[HSE06 hybrid DFT] monoclinic Al4NP2As (space group Cm, #8), in the unit cell of Ga4NP2As: calculated smallest direct gap = 1.073 eV
[GGA-PBEsol] BaSrZn2In2 (space group Cm): average volume per atom = 27 A^3/atom
[PET-OMat-S (machine-learned potential)] tetragonal B2AsN (space group P-4m2, #115), pressurized to 2 GPa: lowest ω_opt(Γ) (< 0 if imaginary) = 304.9 cm^-1
[PET-MAD-S 1.6 (machine-learned potential)] tetragonal Sc2AlN3 (space group I4/mmm, #139), uniaxially strained by +2.25% along [001], zero transverse strain: E_strain = 5.894 meV per atom, uniaxial tensile stress (negative in compression) = 7.634 GPa
[r2SCAN meta-GGA] monoclinic ordered Ga0.25Al0.75N (space group Pm, #6): cell parameter a = 5.038 angstrom, b = 3.125 angstrom, c-axis lattice parameter = 5.411 angstrom, mass density = 4.029 g/cm³, average distance from each atom to its closest neighbor = 1.893 angstrom, angle between the a and c axes of the conventional cell = 90.05 °
[MS-B86bl] tetragonal Pd3FeCu2 (space group P4/mmm, #123): formation energy per atom = -0.2 eV per atom
[GGA-PBEsol] Cu2NiI4 (space group I-42m): formation energy per atom = -0.3 eV per atom
[PBEsol+SOC] Cu2CoCrO4 (space group C2/m), +2.4% biaxial strain in the (001) plane: largest local magnetic moment (spin contribution) = 2.680 μ_B, largest orbital moment magnitude on any atom = 0.029 μ_B
[GGA-PBEsol] monoclinic Cu2ZrS3 (space group C2/m, #12): average electron effective mass = 0.79 m₀
[AM05] YCo4Ga (space group F-43m), -1% uniaxial strain along [001]: D(E) averaged from about 0.2 eV below to about 0.2 eV above E_F = 1.474 states/eV per atom, spin polarization near the Fermi level = -62.41 %, largest local magnetic moment (spin contribution) = 1.232 μ_B; vs measured: unstrained YCo4Ga (alloy, P6/mmm): ordered moment = 1 μB (for Co, 293 K, neutron powder diffraction)
[MACE-MPA-0 (machine-learned potential)] cubic In4As3Bi (space group P-43m, #215): average volume per atom = 32 A^3/atom
[r2SCAN meta-GGA] α-zinc diphosphide, uniaxially strained by -2.25% along [001], zero transverse strain: E_strain = 4.269 meV per atom, uniaxial tensile stress (negative in compression) = -3.127 GPa
[HSE06 hybrid DFT] wolframite InTaO4 (space group P2/c): calculated smallest direct gap = 5.509 eV
[DFT-LDA] hexagonal ordered Hf0.75Zr0.25 (space group P-6m2, #187): calculated VBM–CBM gap = 0.0 eV
[HSEsol] tetragonal IrNiSb (space group P4/nmm, #129): calculated VBM–CBM gap = 0.0 eV
[SevenNet-l3i5 (machine-learned potential)] rhombohedral Zr2VTa (space group R-3m, #166) (remark: not the ground state): θ_D from elastic constants = 189.7 K
[PET-OMAD-S (machine-learned potential)] cubic zirconium monophosphide (space group Fm-3m, #225): longitudinal wave speed c_L in a polycrystal = 6.197 km/s, transverse sound velocity v_t of the polycrystalline aggregate = 3.234 km/s, θ_D from elastic constants = 411.6 K
[rVV10] CIn4Cl6O (space group R3m): average volume per atom = 30 A^3/atom
[GGA-PBEsol] trigonal calcium magnesium nitride (space group P-3m1, #164): calculated VBM–CBM gap = 2.1 eV; vs measured: band gap = 3.2 eV (trigonal P-3m1, powder, 300 K, diffuse reflectance)
[GGA-PBEsol] triclinic ordered Zn0.5Cd0.5SnP1.5Sb0.5 (space group P1, #1): formation energy per atom = -0.1 eV per atom
[GGA-PBEsol] SrCaAuGa (space group R3m): orientationally averaged ρλ figure of merit = 18.25 10⁻¹⁶ Ω m², product of resistivity and electron mean free path in the ab plane = 17.13 10⁻¹⁶ Ω m², ρ_0 × λ (∥ c) = 20.98 10⁻¹⁶ Ω m², Poisson's ratio (Voigt–Reuss–Hill average) = 0.283, longitudinal wave speed c_L in a polycrystal = 2.856 km/s, transverse sound velocity v_t of the polycrystalline aggregate = 1.570 km/s
[HSE06 hybrid DFT] cubic CaGeF6 (space group Fm-3m, #225): mass density = 2.825 g/cm³, average distance from each atom to its closest neighbor = 1.854 angstrom, cell parameter a = 8.108 angstrom, average distance from the Ge site to its 6 nearest neighbors = 1.797 angstrom; vs measured: a = 7.96 Å (ordered ReO3 type, high-temperature form, at or above 390 K)
[GGA-PBEsol] rhombohedral La2RhSe (space group R-3m, #166): θ_D from elastic constants = 229.2 K
[GGA-PBEsol] tetragonal LaRuGe3 (space group I4mm, #107): calculated VBM–CBM gap = 0.0 eV